Within r²SCAN, ThPaSbTe in P4/nmm, No. 129 is found to have a volume of 28.0 Å³/atom. Within isotropic Eliashberg theory in r²SCAN, Nb₄CN₂ in I4/mmm, No. 139 (spin-orbit: if heavy) is found to have a superconducting temperature by isotropic Eliashberg theory of 11.5 K. the Cr₃Tc₂C₄ (011̄8) surface in R3m, No. 160 (non-spin-polarized) was studied in r²SCAN, where its surface energy equals 3.40 J/m2. Within r²SCAN, YPt in Cmcm, No. 63 is found to have a theoretical band gap of 0.00 eV. beta-Si₃N₄ in P6₃/m, No. 176 (temperature: 300, grain: 20) was studied in GGA-PBEsol, where its lattice thermal conductivity in its best direction at 300 K by the Boltzmann equation in PBEsol equals 253.24 W/(m K), its mean lattice thermal conductivity with one isotope of each element at 300 K by the Boltzmann equation in PBEsol equals 159.58 W/(m K), its share of the heat-carrying phonons' scattering that is by four-phonon collisions at 300 K by the Boltzmann equation in PBEsol equals 2.3 %, its free path beyond which half of the heat is carried at 300 K by the Boltzmann equation in PBEsol equals 194.8 nm, its lattice thermal conductivity along a at 300 K by the Boltzmann equation in PBEsol equals 102.97 W/(m K) and its lattice thermal conductivity along b at 300 K by the Boltzmann equation in PBEsol equals 102.97 W/(m K). Experimentally, it has a thermal conductivity of 69 W/(m K) (in the basal plane, 300 K). the InGaN₂ (111) surface in I4̄2d, No. 122 was studied in r²SCAN+rVV10 (remark: may be polar), where its surface energy equals 2.38 J/m2. Within strained cells' levels (r²SCAN, without spin-orbit coupling), SiTe₂ in Fdd2, No. 43 (temperature: 900, bands: hse06, carriers: electrons, doping: 19) is found to have an electrons' deformation potential of 0.5 eV. Within r²SCAN+rVV10, CdZnTe₂ in P4̄m2, No. 115 is found to have a bulk modulus of 47 GPa. Ba₄Bi₂Cd₂O₁₀(O₂) in Pm, No. 6 was studied in r²SCAN+rVV10, where its formation energy equals -1.90 eV/atom. Mg₂CdAs₂ in I4₁/acd, No. 142 was studied in r²SCAN, where its lattice thermal conductivity in its best direction at 300 K by the Boltzmann equation in r2SCAN equals 1.45 W/(m K). Ca₂(O₂)F₂ in C2/c, No. 15 was studied in r²SCAN+rVV10, where its shear modulus equals 44 GPa and its Young's modulus equals 115 GPa. MgBe₄Se₅ in I4̄, No. 82 was studied in r²SCAN, where its density equals 4.02 g/cm³, its energy above competing phases equals 38 meV/atom and its cohesive energy equals 3.96 eV/atom.